DFT results

Compound	Symmetry	System	measured	Theory	Remark	Result
TiSi2Se6	P-31m, No. 162	-	-	HSE06	-	density of states within about 0.2 eV of the Fermi energy 0.110 states/eV per atom; Hill shear modulus 50.56 GPa; Hill Young's modulus EH 127.7 GPa; c11 163.0 GPa; c12 62.37 GPa; c13 57.82 GPa
Zr-Hf-Ru compound ZrHf2Ru	P4mm, No. 99	-	-	PBEsol	-	density of states within about 0.2 eV of the Fermi energy 1.014 states/eV per atom; mean Fermi velocity ⟨vF⟩ 3.627 10⁵ m/s; Hill shear modulus 66.66 GPa; Hill Young's modulus EH 172.3 GPa; c11 260.2 GPa; c12 84.97 GPa
MgGeZn2SO3	Pmm2	-	-	HSE06	-	calculated E_gap 3.25 eV
Hg3CdSe2Te2	R3m	-	-	PET-MAD-S 1.6 (machine-learned potential)	-	volume per atom 32.5 Å³/atom
Ni-Pd-In compound Ni3PdIn4	Im-3m, No. 229	-	-	PBEsol	-	volume per atom 15.6 Å³/atom
rhombohedral Al4C3	R-3m, No. 166	-1.5% [1-100] uniaxial strain, lateral dimensions fixed	-	PBEsol	-	strain energy Es 2.866 meV atom⁻¹; stress along the uniaxial loading direction (positive for tension) -5.150 GPa
AgHg2BSe4	I-4, No. 82	(001) biaxial strain, ε = -0.8%	-	MACE-MPA-0 (machine-learned potential)	without LO-TO splitting	ω_max(Γ) 486 1/cm
W-Pt-Ag compound WPtAg	P4/nmm, No. 129	(001) biaxial strain, ε = +2.4%	-	r2SCAN	-	strain component in the direction normal to (001) -2.384 %
In6As5N	P31m, No. 157	-	-	LDA	-	calculated E_gap 0.00 eV
zinc mercury oxide (Zn5HgO6)	C2/m, No. 12	-	-	MACE-MPA-0 (machine-learned potential)	-	ΔEf -1.18 eV atom⁻¹
MgZn4S4Se	R3m, No. 160	-	-	PET-OMat-S (machine-learned potential)	-	ΔEf -0.91 eV atom⁻¹
FeSbAs	Pmn21, No. 31	-	-	HSE06	-	ΔEf 0.16 eV atom⁻¹
CdPbPAs	R3m	-	-	r2SCAN	metallic, and in good metals electrons carry most of the heat; the lattice part leaves out scattering by electrons, so may be too high	wavenumber of the lowest-lying optical phonon at the Brillouin zone centre (negative if imaginary) 39.22 1/cm; average κL at 300 K 9.914 W/mK; in-plane (⊥ c) lattice thermal conductivity at 300 K 11.88 W/mK; lattice thermal conductivity κL along c at 300 K 5.976 W/mK; average lattice thermal conductivity of the isotopically pure crystal at 300 K 10.04 W/mK
calcium rhodium zinc boride (CaRh2Zn2B)	P4/mmm, No. 123	-	-	r2SCAN	-	volume per atom 15.8 Å³/atom
GaMoO4F	P4/nmm, No. 129	-	-	SevenNet-0 (machine-learned potential)	-	c44 27.57 GPa; Hill-averaged Poisson ratio 0.294; longitudinal sound speed in the polycrystalline material 4.505 km s⁻¹; transverse wave speed cT in a polycrystalline solid 2.433 km s⁻¹; θD^el 336.3 K
Zr-Ga-Zn compound ZrGaZn2	I4/mmm, No. 139	-	-	HSE06	-	bulk modulus 94 GPa
V4C2SSe	P-6m2	on the lattice of Ti4C2SSe	-	HSE06	-	density of states within about 0.2 eV of the Fermi energy 0.263 states/eV per atom
BiSeO	I4/mmm	at 4 GPa	-	HSE06	-	change in cell volume -4.524 %
ruthenium copper bismuth oxide (RuCuBi2O6)	R3, No. 146	-	-	SevenNet-l3i5 (machine-learned potential)	not the ground state	c44 28.13 GPa; Hill-averaged Poisson ratio 0.265; longitudinal sound speed in the polycrystalline material 2.889 km s⁻¹; transverse wave speed cT in a polycrystalline solid 1.634 km s⁻¹; θD^el 226.3 K
CaMgAgAuCd	C2221, No. 20	-	-	PBEsol	without LO-TO splitting	ω_max(Γ) 241 1/cm
α-Sn	-	(001) biaxial strain, ε = +1.2%	unstrained Sn (Fd-3m): band gap = 0 eV (at an unstated temperature)	HSE06	doubtful	calculated E_gap 0.21 eV
barium yttrium tantalum oxide (Ba2YTaO6)	C2/m, No. 12	-	-	WC	-	volume per atom 14.9 Å³/atom
calcium lanthanum selenide (CaLaSe2)	R-3m, No. 166	-	-	PBEsol	-	bulk modulus 63 GPa
BiSbTi4O11	Cm, No. 8	-	-	r2SCAN	-	largest normal-mode wavenumber at the simulation cell's Brillouin-zone center 911.3 1/cm